Calculated properties

According to GGA-PBEsol, NiZrF6 (Fm-3m) (-0.75% isotropic strain within the (001) plane) has a volume of 15.6 Å3/atom.

According to r²SCAN+D3(BJ), ordered AlSe0.5S0.5 (Pmn21) has a volume of 24.3 Å3/atom.

At the GGA-PBEsol level, ordered Zn0.5Hg0.5Te (P3m1) (+3% isotropic strain within the (11-20) plane) shows a volume of 32.2 Å3/atom.

According to SG4, sphalerite zinc telluride (under uniaxial strain of +1.2% in the [110] direction) has a volume of 28.0 Å3/atom. In the lab, unstrained ZnTe (F-43m) shows a volume of 28.22 Å³/atom (diffraction).